Within rVV10, RhO2F6 [P-1] (at 4 GPa) is found to have a lattice parameter a of 4.662 Å, a b of 4.807 Å, a c lattice constant of 4.869 Å, a crystal density of 3.959 g cm⁻³, an average nearest-neighbor distance ⟨d_NN⟩ of 1.721 Å and a minimum distance from Rh to its nearest neighbors of 1.870 Å.
ordered Cd0.25Zn0.75Te [P-4m2] (+0.8% biaxial strain in the (001) plane) was studied in r2SCAN, where its lattice parameter a equals 4.425 Å, its c lattice constant equals 12.40 Å, its crystal density equals 5.601 g cm⁻³, its average nearest-neighbor distance ⟨d_NN⟩ equals 2.683 Å, its minimum distance from Cd to its nearest neighbors equals 2.816 Å and its first-shell Cd bond distance (max.) equals 2.816 Å.
Within HSE06, ordered PbS0.4Se0.4Te0.2 [R3m] (-1% uniaxial strain along [0001]) is found to have a lattice parameter a of 4.367 Å, a c lattice constant of 52.82 Å, a crystal density of 7.914 g cm⁻³, an average nearest-neighbor distance ⟨d_NN⟩ of 3.052 Å, a minimum distance from Te to its nearest neighbors of 3.209 Å and a first-shell Te bond distance (max.) of 3.213 Å.
ordered In2.5Ga0.5S4 [I-4] (at 6 GPa) was studied in r2SCAN, where its lattice parameter a equals 8.582 Å, its c lattice constant equals 7.593 Å, its crystal density equals 5.346 g cm⁻³, its average nearest-neighbor distance ⟨d_NN⟩ equals 2.512 Å, its minimum distance from In to its nearest neighbors equals 2.529 Å and its first-shell In bond distance (max.) equals 2.804 Å.
Within r2SCAN, ordered GeS0.25Se0.5Te0.25 [R3m] is found to have a lattice parameter a of 3.949 Å, a c lattice constant of 42.96 Å, a crystal density of 5.223 g cm⁻³ and an average nearest-neighbor distance ⟨d_NN⟩ of 2.645 Å.
Within PBEsol, N3 W1 Y1 [Pm] is found to have a lattice parameter a of 4.004 Å, a b of 3.607 Å, a c lattice constant of 5.534 Å, a crystal density of 6.993 g cm⁻³, an average nearest-neighbor distance ⟨d_NN⟩ of 1.947 Å and an interaxial angle β in the conventional cell of 110.8 deg.
Co1 F6 Y1 [R-3] was studied in r2SCAN (remark: doubtful: two programs disagree under PBEsol), where its lattice parameter a equals 5.369 Å.
Within PBEsol, ordered In0.5Al1.5NAs [P3m1] (+1% biaxial strain in the (11-20) plane) is found to have a lattice parameter a of 3.663 Å, a c lattice constant of 12.25 Å, a crystal density of 4.400 g cm⁻³, an average nearest-neighbor distance ⟨d_NN⟩ of 2.162 Å, a minimum distance from N to its nearest neighbors of 1.885 Å and a first-shell N bond distance (max.) of 2.200 Å.
Within r2SCAN, ordered Ga0.5Al0.5P [P-4m2] is found to have a lattice parameter a of 3.864 Å, a c lattice constant of 5.457 Å, a crystal density of 3.233 g cm⁻³, an average nearest-neighbor distance ⟨d_NN⟩ of 2.365 Å, a minimum distance from Ga to its nearest neighbors of 2.367 Å and a first-shell Ga bond distance (max.) of 2.367 Å.
Within PBEsol, Nb3 V1 [Cmcm] is found to have a lattice parameter a of 8.929 Å, a b of 9.166 Å, a c lattice constant of 3.210 Å, a crystal density of 8.336 g cm⁻³ and an average nearest-neighbor distance ⟨d_NN⟩ of 2.726 Å.
Within PBEsol, Ba1 H2 In2 [P-3m1] is found to have a lattice parameter a of 4.866 Å and a c lattice constant of 4.899 Å.
Be1 C1 N2 [I-4m2] (+3% biaxial strain in the (001) plane) was studied in r2SCAN, where its lattice parameter a equals 3.060 Å, its c lattice constant equals 8.495 Å, its crystal density equals 2.047 g cm⁻³, its average nearest-neighbor distance ⟨d_NN⟩ equals 1.362 Å, its minimum distance from N to its nearest neighbors equals 1.225 Å and its first-shell N bond distance (max.) equals 1.225 Å.
Within rVV10, TaSnSSe3 [P3m1] is found to have a lattice parameter a of 3.612 Å, a c lattice constant of 12.60 Å, a crystal density of 6.632 g cm⁻³ and an average nearest-neighbor distance ⟨d_NN⟩ of 2.674 Å.
Within PBEsol, LiCu2Si [Fm-3m] (at 5 GPa) is found to have a lattice parameter a of 5.614 Å, a crystal density of 6.087 g cm⁻³, an average nearest-neighbor distance ⟨d_NN⟩ of 2.431 Å, a minimum distance from Li to its nearest neighbors of 2.431 Å and a first-shell Li bond distance (max.) of 2.431 Å. When LiCu2Si (Fm-3m) at ambient pressure is measured, a = 5.776 Å (diffraction).
KAsF4 [C2] was studied in r2SCAN (remark: doubtful: two programs disagree under PBEsol), where its lattice parameter a equals 7.833 Å and its minimum distance from As to its nearest neighbors equals 1.762 Å.
Within r2SCAN, Ir1 Mg1 Ru1 Ti1 [F-43m] (-2% biaxial strain in the (111) plane) is found to have a lattice parameter a of 6.107 Å, a crystal density of 10.67 g cm⁻³, an average nearest-neighbor distance ⟨d_NN⟩ of 2.619 Å, a minimum distance from Ti to its nearest neighbors of 2.615 Å, a first-shell Ti bond distance (max.) of 2.731 Å and an out-of-plane strain normal to (111) of 1.917 %.
VSb2 [I4/mcm] (-2% biaxial strain in the (110) plane) was studied in r2SCAN, where its lattice parameter a equals 6.538 Å, its c lattice constant equals 5.465 Å, its crystal density equals 8.376 g cm⁻³, its average nearest-neighbor distance ⟨d_NN⟩ equals 2.792 Å, its minimum distance from V to its nearest neighbors equals 2.733 Å and its first-shell V bond distance (max.) equals 2.845 Å. As measured, unstrained VSb2 (CuAl2 type (C16), I4/mcm) has a = 6.54, c = 5.62 Å.
Within r2SCAN, Ag1 Ga2 K1 S4 [I-42m] is found to have a lattice parameter a of 5.310 Å, a c lattice constant of 13.51 Å, a crystal density of 3.615 g cm⁻³, an average nearest-neighbor distance ⟨d_NN⟩ of 2.424 Å and an average nearest-neighbor distance around Ga (CN = 4) of 2.305 Å.
Within r2SCAN, K2 O2 Pd1 [Cmc21] is found to have a lattice parameter a of 3.134 Å, a b of 11.04 Å, a c lattice constant of 9.541 Å, a crystal density of 4.358 g cm⁻³ and an average nearest-neighbor distance ⟨d_NN⟩ of 2.284 Å. As measured, K2 O2 Pd1 (Immm) has a density of 4.436 g/cm³ (X-ray density, X-ray diffraction).
Pd2 Ta1 [Immm] (-1.5% uniaxial strain along [001]) was studied in r2SCAN, where its lattice parameter a equals 2.872 Å, its b equals 3.880 Å, its c lattice constant equals 8.316 Å, its crystal density equals 14.11 g cm⁻³, its average nearest-neighbor distance ⟨d_NN⟩ equals 2.766 Å and its minimum distance from Ta to its nearest neighbors equals 2.778 Å. Measurements on Pd2 Ta1 (Immm) find a = 2.896, b = 3.79, c = 8.397 Å (diffraction, on the paper's own axes).
Cu2 Pd1 Sn2 [P-6m2] was studied in r2SCAN, where its lattice parameter a equals 4.437 Å, its c lattice constant equals 5.273 Å, its crystal density equals 8.697 g cm⁻³ and its average nearest-neighbor distance ⟨d_NN⟩ equals 2.563 Å.
Within r2SCAN, Al2 Cu1 Ga1 La1 [I4mm] (-1.5% biaxial strain in the (001) plane) is found to have a lattice parameter a of 4.177 Å, a c lattice constant of 10.89 Å, a crystal density of 5.700 g cm⁻³, an average nearest-neighbor distance ⟨d_NN⟩ of 2.598 Å, a minimum distance from Al to its nearest neighbors of 2.465 Å and a first-shell Al bond distance (max.) of 2.953 Å.
Cu6ZnAl [P-6m2] was studied in r2SCAN, where its lattice parameter a equals 5.136 Å, its c lattice constant equals 4.194 Å, its crystal density equals 8.208 g cm⁻³ and its average nearest-neighbor distance ⟨d_NN⟩ equals 2.554 Å.
Hf2 Pt1 S1 Se3 Te2 [Cm] was studied in r2SCAN+D3(BJ), where its lattice parameter a equals 19.01 Å, its b equals 3.795 Å, its c lattice constant equals 6.305 Å, its crystal density equals 7.862 g cm⁻³, its average nearest-neighbor distance ⟨d_NN⟩ equals 2.579 Å and its interaxial angle β in the conventional cell equals 91.91 deg.
Within r2SCAN, Sc2IrAg [P4/mmm] is found to have a lattice parameter a of 3.188 Å, a c lattice constant of 7.180 Å, a crystal density of 8.877 g cm⁻³ and an average nearest-neighbor distance ⟨d_NN⟩ of 2.835 Å.
ordered Si0.5Sn0.5 [P-6m2] (at 1 GPa) was studied in HSE06, where its lattice parameter a equals 4.205 Å, its c lattice constant equals 6.944 Å, its crystal density equals 4.584 g cm⁻³, its average nearest-neighbor distance ⟨d_NN⟩ equals 2.471 Å, its minimum distance from Si to its nearest neighbors equals 2.358 Å and its first-shell Si bond distance (max.) equals 2.584 Å.
Within HSE06, Na2CuAs [Cmcm] is found to have a lattice parameter a of 8.835 Å, a b of 7.188 Å, a c lattice constant of 5.339 Å, a crystal density of 3.614 g cm⁻³, an average nearest-neighbor distance ⟨d_NN⟩ of 2.676 Å and a minimum distance from As to its nearest neighbors of 2.339 Å.
Ga2 Pt1 Rh3 [P2/m] was studied in r2SCAN, where its lattice parameter a equals 4.536 Å, its b equals 2.852 Å, its c lattice constant equals 6.550 Å, its crystal density equals 12.75 g cm⁻³, its average nearest-neighbor distance ⟨d_NN⟩ equals 2.570 Å and its interaxial angle β in the conventional cell equals 98.65 deg.
Al1 C1 N1 Si1 [P3m1] was studied in r2SCAN, where its lattice parameter a equals 3.089 Å, its c lattice constant equals 5.020 Å, its crystal density equals 3.245 g cm⁻³ and its average nearest-neighbor distance ⟨d_NN⟩ equals 1.846 Å.
K3 O4 V1 [I-42m] (+1% biaxial strain in the (001) plane) was studied in r2SCAN, where its lattice parameter a equals 5.651 Å, its c lattice constant equals 10.11 Å, its crystal density equals 2.388 g cm⁻³, its average nearest-neighbor distance ⟨d_NN⟩ equals 2.069 Å, its minimum distance from O to its nearest neighbors equals 1.721 Å and its first-shell O bond distance (max.) equals 1.721 Å. As measured, unstrained K3 O4 V1 (β, I-42m) has a = 5.93, c = 8.11 Å (powder, X-ray diffraction).
Within r2SCAN, Pd4S [P-421c] (+1% uniaxial strain along [110]) is found to have a lattice parameter a of 5.167 Å, a c lattice constant of 5.592 Å, a crystal density of 10.18 g cm⁻³, an average nearest-neighbor distance ⟨d_NN⟩ of 2.350 Å, a minimum distance from Pd to its nearest neighbors of 2.343 Å and a first-shell Pd bond distance (max.) of 2.489 Å. As measured, unstrained Pd4S (P-421c) has a density of 10.27 g/cm³ (single crystal, 298 K). As measured, unstrained Pd4S (tetragonal, Pd4Se type, P-421c) has a = 5.115, c = 5.59 Å.
Within HSE06+D3, C2BiO3 [C2/m] (-0.8% biaxial strain in the (100) plane) is found to have a lattice parameter a of 10.19 Å, a b of 7.845 Å, a c lattice constant of 4.277 Å, a crystal density of 5.494 g cm⁻³, an average nearest-neighbor distance ⟨d_NN⟩ of 1.535 Å and a minimum distance from Bi to its nearest neighbors of 2.106 Å.